Computed values

Crystal; Space group; System; Method; Result; measured
RbFe2Cl2F5; Cmcm; -; r2SCAN+rVV10; magnetic moment 0.00 μB/atom; -
Li2MnSn; Fm-3m; -; PBE; magnetic moment 0.00 μB/atom; -
Ba(HF2)F; P4_2/mnm; -; r2SCAN+rVV10; "density 4.80 g/cm³; energy above competing phases 82 meV/atom; cohesive energy 4.64 eV/atom"; Ba(HF2)F (phase not stated): density 4.603 g/cm³
Ce2MgOs; P4/mmm; -; r2SCAN; volume 24.3 Å³/atom; -
CuFeF6; P2_1/c; -; r2SCAN+U; magnetic moment 0.88 μB/atom; -
lithium tin trichloride (LiSnCl3); P6_3; -; r2SCAN+rVV10; volume 24.4 Å³/atom; -
TiC; Pm-3m; -; PBE; "density 4.99 g/cm³; energy above competing phases 1177 meV/atom; cohesive energy 6.23 eV/atom; states at Fermi level 1.21 per eV per atom"; "TiC (B1, Fm-3m): cohesive energy 1370 kJ/mol; TiC (fcc, Fm-3m): density 4.94 g/cm³"
(H2SO4)(N3S4)(HSO4); P1; -; r2SCAN+D4; computed least direct gap 2.64 eV; -
Li2MnH5; Cmcm; -; PBE; "largest atomic moment 1.57 μB; magnetisation 0.00 T; size of the spin polarisation at Fermi level 0.0 %; lead of parallel spins over the best other order -13 meV per magnetic atom"; -
Fe2Ni; P-3m1; -; r2SCAN; "density 8.23 g/cm³; energy above competing phases 81 meV/atom; cohesive energy 4.66 eV/atom; states at Fermi level 0.98 per eV per atom"; -
RbFe2Ni3As2; R-3m; -; r2SCAN; bulk modulus 74 GPa; -
LaNiGeH; I41md; -; PBE; magnetic moment 0.00 μB/atom; -
Li5Yb2Bi2As; I4mm; -; r2SCAN+rVV10; "density 6.95 g/cm³; cohesive energy 2.91 eV/atom; states at Fermi level 0.084 per eV per atom"; -
BaSrP2Se6; P21; -; HSEsol; formation energy -1.15 eV/atom; -
Li3OF; P6_3/mmc; -; r2SCAN; magnetic moment 0.00 μB/atom; -
vanadium diiodide (VI2); Pbcn; -; r2SCAN; computed band gap 1.60 eV; -
copper cadmium germanium sulfide (Cu2CdGeS4); Cmc2_1; -; r2SCAN; volume 19.8 Å³/atom; Cu2CdGeS4 (Pmn21): volume 19.85 Å³/atom (diffraction)
EuTiNb2N4; P-3m1; -; r2SCAN; "shear modulus 160 GPa; Young's modulus 397 GPa"; -
Na2Os2O9; R-3; -; r2SCAN; volume 14.9 Å³/atom; -
cobalt oxide hydroxide (CoO(OH)); Cm; -; r2SCAN+U; formation energy -1.18 eV/atom; -
BiAlIrO6; P312; -; r2SCAN; volume 12.1 Å³/atom; -
MnOF; P2_1/c; -; r2SCAN+rVV10; formation energy -2.45 eV/atom; -
MgRh7H2; Fm-3m; element: H; PBE; computed band gap with all the H removed 0.00 eV; -
Y6Co6Ni16Zn; Fm-3m; -; r2SCAN; formation energy -0.25 eV/atom; -